First-principles data

Mg4Hg2STe5 (P3m1) by HSE06 => density of states within about 0.4 eV of the Fermi level 0.168 states/eV per atom
V15Co (Cmmm) by r²SCAN-L => density of states within about 0.4 eV of the Fermi level 1.413 states/eV per atom
CrMoPt2Ni12 (Cmmm), +1.5% shear, axes [001] and [010] by PBEsol => density of states within about 0.4 eV of the Fermi level 1.419 states/eV per atom, spin polarisation near the Fermi level 14.63 %, largest spin moment on one atom 1.554 μB, energy relative to the unstrained cell 0.489 meV/atom, shear stress 0.922 GPa
Na2Fe2OSe2 (I4/mmm), parallel magnetic moments by BLYP => density of states within about 0.4 eV of the Fermi level 0.480 states/eV per atom, spin polarisation near the Fermi level -81.55 %, largest spin moment on one atom 3.455 μB; vs measured: Na2Fe2OSe2 (I4/mmm): ordered moment 3 μB (powder, for Fe, 57Fe Mössbauer hyperfine field extrapolated to 0 K)